* ordered NaTa₀.₅Nb₀.₅O₃ (R3), biaxially strained by -1% in the (0001) plane: GGA-PBE theoretical min. direct gap 4.354 eV
* BaSrTiSnO₆ (F4̄3m), (001)-plane biaxial strain: -4.5%, cell clamped out of plane: HSE06+D3(BJ)-ATM theoretical min. direct gap 5.381 eV
* GeSe, two-dimensional (2D) nanosheet, both in-plane lattice constants changed by +1.5%: r²SCAN theoretical min. direct gap 1.433 eV
* YAlO3 (R-3c): PW91 theoretical min. direct gap 5.120 eV
* Na₂FeO₃ (Cmc2₁), biaxially strained by +0.5% in the (001) plane: PBE0 (remark: doubtful: the step to a band edge, which was taken from another method's bands, may not hold here) theoretical min. direct gap 2.956 eV
* rutile GeO₂ (P4₂/mnm), (001)-plane biaxial strain: +2.4%, cell clamped out of plane: WC theoretical min. direct gap 1.035 eV [expt.: unstrained GeO2 (rutile, P42/mnm): band gap = 4.6 eV]
* MgBr₂ (P4₂/mnm): HSE06@PBE theoretical min. direct gap 4.467 eV [expt.: MgBr2 (P-3m1): band gap = 8.2 eV]
* ordered GeS₀.₅Se₁.₅ (C2), biaxially strained by -1.2% in the (001) plane: r²SCAN theoretical min. direct gap 2.251 eV
* ScBa₂BiO₆ (Cmmm), same cell size and shape as ScPb₂BiO₆: HSE06 theoretical min. direct gap 0.683 eV
* ordered Ge₀.₅Si₀.₅O₂ (Cmmm), biaxially strained by +1.6% in the (001) plane: WC theoretical min. direct gap 2.484 eV
* ordered MgCl₀.₅Br₁.₅, two-dimensional (2D) nanosheet: PBE+D3(BJ) theoretical min. direct gap 4.922 eV
* Mg2Cd2S3Se (Cmmm), -2% biaxial strain in the (010) plane: HSE03 theoretical min. direct gap 0.874 eV
* B₃PSb₂ (P3m1), (0001)-plane biaxial strain: +2%, cell clamped out of plane: PBE+SOC theoretical min. direct gap 0.616 eV
* GaB4N5 (R3m): GFN1-xTB (tight binding) theoretical min. direct gap 0.784 eV
* HfZr₂GeO₈ (Amm2): HSEsol theoretical min. direct gap 4.234 eV
* SiO2 (I4/mmm), -3% uniaxial strain along [100]: SCAN theoretical min. direct gap 6.013 eV [expt.: unstrained SiO2 (P42/mnm): optical gap = 8.75 eV (single crystal, 290 K, optical absorption threshold)]
* ScPb₂TaO₆ (Amm2): HSEsol theoretical min. direct gap 3.869 eV
* YAl3N4 (P3m1): revPBE theoretical min. direct gap 2.720 eV
* LiCuBr₂ (P4̄m2), biaxially strained by +1.5% in the (001) plane: PBE+D3 (remark: doubtful: it relaxed to a cell whose proportions differ from the given one's by over 8%) theoretical min. direct gap 1.332 eV
* Si₂GeN₄ (P2₁/m): AM05 theoretical min. direct gap 3.611 eV
* In₃ScO₆ (R3): SCAN theoretical min. direct gap 2.585 eV
* rock-salt CsI, biaxially strained by -1.5% in the (001) plane: GW (G₀W₀@PBE) theoretical min. direct gap 5.971 eV [expt.: unstrained CsI (Pm-3m): band gap = 6.2 eV]
* CsCl-type RbI: HSE06@PBE theoretical min. direct gap 4.462 eV [expt.: RbI (rocksalt, Fm-3m): band gap = 6.1 eV]
* B4 MgO: HSE06 theoretical min. direct gap 5.006 eV [expt.: MgO (Fm-3m): band gap = 7.6 eV]